First-principles data

ReB₄ (rhenium tetraboride) (P6₃/mmc) was studied in PBEsol, where its B_0 equals 324 GPa. chalcopyrite copper aluminum disulfide was studied in r2SCAN+D3, where its B_0 equals 92 GPa. Experimentally, it has a bulk modulus of 94 GPa (chalcopyrite). Within revPBE, AlB2-type ZrB2 (P6/mmm) is found to have a B_0 of 232 GPa. When it is measured, the bulk modulus is 240.1 GPa (single crystal, 300 K, rectangular parallelepiped resonance). ceria (CeO2) (Fm-3m) was studied in r2SCAN, Reuss's bound at 300 K, where its B_0 equals 183 GPa. As measured, CeO2 (Fm-3m) has a bulk modulus of 202 GPa (cubic fluorite, high-pressure powder XRD).